DFT results

[DFT (PBEsol)] orthorhombic TiNiSi [Pnma]: volume = 12.8 Å³/atom; vs experiment: volume 13.19 Å³/atom (diffraction)
[PET-OMat-S (machine-learned potential)] PtSeTe [P3m1]: volume = 23.6 Å³/atom
[DFT (PBE)] Al2GaInP3As [Cm]: volume = 22.8 Å³/atom
[PET-MAD-S 1.6 (machine-learned potential)] ordered Al0.25In0.75 [I4/mmm]: volume = 23.5 Å³/atom
[DFT (PBEsol)] chalcopyrite copper gallium diselenide: volume = 21.7 Å³/atom; vs experiment: volume 21.76 Å³/atom (293 K, diffraction)
[DFT (PBEsol)] InAlB6N8 [Cm]: volume = 8.1 Å³/atom
[SevenNet-l3i5 (machine-learned potential)] ordered In0.25Ga0.75P [Cm]: volume = 22.3 Å³/atom
[GFN1-xTB (tight binding)] Si4GeC3 [P3m1]: volume = 14.4 Å³/atom
[PET-MAD-S 1.6 (machine-learned potential)] barium carbonate [R3m]: volume = 14.8 Å³/atom; vs experiment: BaCO3 (Pnma): volume 15.23 Å³/atom (298 K, diffraction)
[MACE-MPA-0 (machine-learned potential)] Cu2SeO5 [C2/m]: volume = 13.4 Å³/atom
[DFT (PBE)] L12 PdCu3 [Pm-3m]: volume = 12.8 Å³/atom; vs experiment: volume 12.56 Å³/atom (diffraction)
[DFT (PBEsol)] W2TaN3 [Pm]: volume = 10.2 Å³/atom